Computed values

Task: estimate the r²SCAN result for C16H10 (No. 14).
Answer: r2SCAN band gap without spin-orbit coupling 2.37 eV

Q: What does r²SCAN give for Na2K4Si6O15 (No. 15)?
A: The r2SCAN band gap without spin-orbit coupling is 4.90 eV.

Q: What does r²SCAN give for Ca5Si2Te2 (No. 64)?
A: The r2SCAN band gap without spin-orbit coupling is 1.22 eV.

Task: estimate the r²SCAN result for TiNa2SiS5 (No. 36).
Answer: r2SCAN band gap without spin-orbit coupling 1.37 eV

Q: What does r²SCAN give for KMgAlSb2 (C2/m)?
A: The r2SCAN band gap without spin-orbit coupling is 1.17 eV.

Q: What does r²SCAN give for TlSnF7 (P21/c)?
A: The r2SCAN band gap without spin-orbit coupling is 2.88 eV.

Q: What does r²SCAN give for Sr2TlSbO6 (No. 14)?
A: The r2SCAN band gap without spin-orbit coupling is 1.65 eV.

Task: estimate the r²SCAN result for C5H7ClN2O3S (No. 14).
Answer: r2SCAN band gap without spin-orbit coupling 4.16 eV

Task: estimate the r²SCAN result for MgSrRbBr5 (No. 15).
Answer: r2SCAN band gap without spin-orbit coupling 4.97 eV

Task: estimate the r²SCAN result for AgInO(SeO4) (C2/c).
Answer: r2SCAN band gap without spin-orbit coupling 1.09 eV

Q: What does r²SCAN give for Tl2HfI2Br4 (C2/m)?
A: The r2SCAN band gap without spin-orbit coupling is 2.90 eV.

Q: What does r²SCAN give for InYLa2O6 (No. 14)?
A: The r2SCAN band gap without spin-orbit coupling is 4.71 eV.

Q: What does r²SCAN give for BeNa2GeTe4 (No. 82)?
A: The r2SCAN band gap without spin-orbit coupling is 1.14 eV.

Q: What does r²SCAN give for sodium carbodiimide (Na2CN2) (No. 12)?
A: The r2SCAN band gap without spin-orbit coupling is 3.75 eV.

Q: What does r²SCAN give for Ba3Tl4O9 (No. 146)?
A: The r2SCAN band gap without spin-orbit coupling is 0.41 eV.

Q: What does r²SCAN give for C10H9Cl2N3Zn (P-1)?
A: The r2SCAN band gap without spin-orbit coupling is 3.18 eV.

Task: estimate the r²SCAN result for ScCuOS (No. 166).
Answer: r2SCAN band gap without spin-orbit coupling 1.38 eV

Task: estimate the r²SCAN result for AcOHBr2 (No. 11).
Answer: r2SCAN band gap without spin-orbit coupling 4.63 eV

Task: estimate the r²SCAN result for alpha-Hf2O(PO4)2 (C2/m).
Answer: r2SCAN band gap without spin-orbit coupling 5.58 eV

Task: estimate the r²SCAN result for RhLiCl4 (No. 10).
Answer: r2SCAN band gap without spin-orbit coupling 1.51 eV

Task: estimate the r²SCAN result for LuKCs2I6 (No. 225).
Answer: r2SCAN band gap without spin-orbit coupling 3.95 eV

Task: estimate the r²SCAN result for PtSr2Br8 (No. 12).
Answer: r2SCAN band gap without spin-orbit coupling 1.50 eV

Q: What does r²SCAN give for trizinc diborate (Zn3(BO3)2) (No. 2)?
A: The r2SCAN band gap without spin-orbit coupling is 3.47 eV.

In experiments on HgO (Pnma), the band gap is 2.19 eV (powder, photoconductivity).
Task: estimate the r²SCAN result for montroydite (mercury monoxide) (No. 62).
Answer: r2SCAN band gap without spin-orbit coupling 1.51 eV

Task: estimate the r²SCAN result for TlCaSeBr (R3m).
Answer: r2SCAN band gap without spin-orbit coupling 2.63 eV

Q: What does r²SCAN give for ordered HgGeAs0.5P1.5 (No. 5)?
A: The r2SCAN band gap without spin-orbit coupling is 0.09 eV.

Task: estimate the r²SCAN result for barium dihydroxide (Ba(OH)2) (No. 14).
Answer: r2SCAN band gap without spin-orbit coupling 5.31 eV

Q: What does r²SCAN give for SiH2S (No. 59)?
A: The r2SCAN band gap without spin-orbit coupling is 3.63 eV.

Q: What does r²SCAN give for HfCa6O8 (No. 225)?
A: The r2SCAN band gap without spin-orbit coupling is 4.70 eV.

Q: What does r²SCAN give for BaPb3S4 (Cmmm)?
A: The r2SCAN band gap without spin-orbit coupling is 1.15 eV.

Q: What does r²SCAN give for AgGaS2O8 (No. 12)?
A: The r2SCAN band gap without spin-orbit coupling is 3.51 eV.

Task: estimate the r²SCAN result for C13H12O5 (No. 4).
Answer: r2SCAN band gap without spin-orbit coupling 3.44 eV